## rhombohedral ScHf$_{2}$V$_{3}$Al$_{3}$ in R$\bar{3}$m
r²SCAN results
cell volume per atom: 17.3 Å3/atom

## MnCo2B in Pna21
r²SCAN results
cell volume per atom: 9.9 Å3/atom

## orthorhombic NiSiSe in Pca2$_{1}$
r²SCAN+rVV10 results
cell volume per atom: 15.2 Å3/atom

## tetragonal MoFeCo$_{4}$Ga$_{2}$ in I4$_{1}$/amd
r²SCAN results
cell volume per atom: 12.0 Å3/atom

## hexagonal CsNiI$_{3}$ in P6$_{3}$/mmc
r²SCAN+rVV10 results
cell volume per atom: 36.6 Å3/atom
measured: volume 36.41 Å³/atom (100 K, diffraction)

## orthorhombic Li$_{2}$FeBr$_{4}$ in Cmmm
r²SCAN+U results
cell volume per atom: 23.4 Å3/atom

## orthorhombic Na$_{2}$C$_{2}$O$_{5}$ in Amm2
HSE results
cell volume per atom: 12.2 Å3/atom

## LuAlB4 in Cmmm
r²SCAN results
cell volume per atom: 9.8 Å3/atom
measured: volume 9.88 Å³/atom (298 K, diffraction)

## monoclinic CsBe$_{3}$SeI$_{5}$ in P2$_{1}$
r²SCAN+rVV10 results
cell volume per atom: 32.3 Å3/atom

## tetragonal TaVW$_{4}$Ga$_{2}$ in P$\bar{4}$m2
r²SCAN results
cell volume per atom: 15.3 Å3/atom

## Ni2ScSbO6 in R3
r²SCAN+rVV10 results
cell volume per atom: 10.7 Å3/atom

## tetragonal RhAsO$_{4}$ in I4$_{1}$md
r²SCAN+rVV10 results
cell volume per atom: 9.9 Å3/atom

## BeSe2O5 in C2/c
r²SCAN+rVV10 results
cell volume per atom: 14.4 Å3/atom

## rhombohedral lanthanum gadolinium oxide in R3c
r²SCAN results
cell volume per atom: 16.3 Å3/atom

## AgH2F4 in P21/c
r²SCAN results
cell volume per atom: 10.7 Å3/atom

## orthorhombic CaBeH$_{4}$ in Cmcm
PBE0 results
cell volume per atom: 10.6 Å3/atom